DFT results

When Rh [Fm3̄m, no. 225] (under an applied pressure of 15 GPa) is calculated with PBEsol, the bulk modulus is 372 GPa. In the lab, Rh (fcc, Fm-3m) at ambient pressure shows a bulk modulus of 264 GPa (ultrasound).
When Bi1 Ca2 [I4/mmm, no. 139] is calculated with PBEsol, the bulk modulus is 34 GPa.
We ran PET-OMAD-S (machine-learned potential) on ordered Rb₀.₅K₀.₅F [P4/mmm, no. 123] and found that its bulk modulus is 29 GPa.
When Mo2 Ta1 [I4/mmm, no. 139] is calculated with MACE-MPA-0 (machine-learned potential), the bulk modulus is 315 GPa.